Task: estimate the GGA-PBEsol result for AgGeP in R3m.
Answer: volume per atom 21.7 Å³/atom

Q: What does r²SCAN give for TiTaAlN in P-6m2?
A: The volume per atom is 13.4 Å³/atom.

Task: estimate the r²SCAN result for Ga2Al2P2NSb in Pmm2.
Answer: volume per atom 19.1 Å³/atom

Experiment gives unstrained LiNbO3 (R3c) a volume of 10.62 Å³/atom (300 K, diffraction).
Task: estimate the GGA-PBEsol result for trigonal LN (+0.5% (11-20) biaxial strain).
Answer: volume per atom 10.6 Å³/atom

Task: estimate the r2SCAN+D3(BJ) result for ReZrS4 in Cm.
Answer: volume per atom 19.5 Å³/atom

Q: What does rVV10 give for TlBa2SbO6 in I4/m?
A: The volume per atom is 15.6 Å³/atom.

Task: estimate the HSE result for VZr2CN in C2.
Answer: volume per atom 13.0 Å³/atom

Task: estimate the r²SCAN result for IrMn2Ge in P4/mmm.
Answer: volume per atom 14.1 Å³/atom

Q: What does optPBE-vdW give for Sr4Sc4In3Ga in I4mm?
A: The volume per atom is 31.5 Å³/atom.

Q: What does r2SCAN+SOC give for NiPtV6 in Pm-3?
A: The volume per atom is 13.1 Å³/atom.

Task: estimate the optPBE-vdW result for Al2Pd in I4/mmm.
Answer: volume per atom 15.5 Å³/atom

Q: What does r2SCAN+D3(BJ) give for Hf3Se2 in I4/mmm (+0.5% uniaxial strain along [110])?
A: The volume per atom is 21.1 Å³/atom.

Q: What does GGA-PBEsol give for CoFeTiSi in F-43m?
A: The volume per atom is 11.3 Å³/atom.

Q: What does LDA give for CuAgCa2P2 in P-6m2?
A: The volume per atom is 18.6 Å³/atom.

Task: estimate the SevenNet-0 (machine-learned potential) result for InRhNiHf in F-43m.
Answer: volume per atom 16.5 Å³/atom

Task: estimate the r²SCAN result for Ag3CuO2 in C2/m.
Answer: volume per atom 14.8 Å³/atom

Q: What does HISS give for cubic cesium hafnium bromide?
A: The volume per atom is 37.3 Å³/atom.

Q: What does PET-MAD-S 1.6 (machine-learned potential) give for LiNbO3-type zinc metastannate in R3c (under uniaxial strain of +3% in the [1-100] direction)?
A: The volume per atom is 11.4 Å³/atom.

Q: What does revTPSS give for PtIrCa2N2 in Pmmm?
A: The volume per atom is 16.6 Å³/atom.

Task: estimate the vdW-DF-cx result for ordered LaHf0.5Zr0.5NO2 in C2.
Answer: volume per atom 14.0 Å³/atom

Q: What does GGA-PBEsol give for ordered PdGe0.4Si0.6 in P4/mmm?
A: The volume per atom is 14.6 Å³/atom.

Q: What does GGA-PBEsol give for NiSc2InMg in Cmcm?
A: The volume per atom is 19.3 Å³/atom.

Q: What does r²SCAN give for ordered ZnS0.6Se0.2Te0.2 in R3m?
A: The volume per atom is 21.9 Å³/atom.

Task: estimate the HSE result for Y2LaNC2 in P-3m1 (+2% (0001) biaxial strain).
Answer: volume per atom 17.5 Å³/atom

Q: What does optB88-vdW give for rock-salt calcium selenide (under uniaxial strain of +1% in the [111] direction)?
A: The volume per atom is 26.4 Å³/atom.

Task: estimate the r²SCAN result for Cu4NiCo in P4/mmm.
Answer: volume per atom 11.2 Å³/atom

Q: What does PET-OMat-S (machine-learned potential) give for ordered Ga0.5Al0.5N in R3m (under uniaxial strain of +0.5% in the [11-20] direction)?
A: The volume per atom is 11.2 Å³/atom.

As measured, Bi3S3O2 (I4/mmm) has a volume of 20.31 Å³/atom (diffraction).
Task: estimate the r2SCAN+D3(BJ) result for Bi3S3O2 in I4/mmm.
Answer: volume per atom 20.5 Å³/atom

Task: estimate the SevenNet-0 (machine-learned potential) result for Zn2Sn2P3Sb in C2.
Answer: volume per atom 25.2 Å³/atom

Q: What does HISS+SOC give for ordered LaP0.25As0.25Sb0.5 in P2/m (under uniaxial strain of +0.5% in the [001] direction)?
A: The volume per atom is 31.7 Å³/atom.

Q: What does Stillinger-Weber (force field) give for Zn2Hg5Se7 in I-4m2?
A: The volume per atom is 26.5 Å³/atom.

Task: estimate the r2SCAN+SOC result for ordered Hg0.75Cd0.25Se0.25Te0.75 in Pmm2.
Answer: volume per atom 33.6 Å³/atom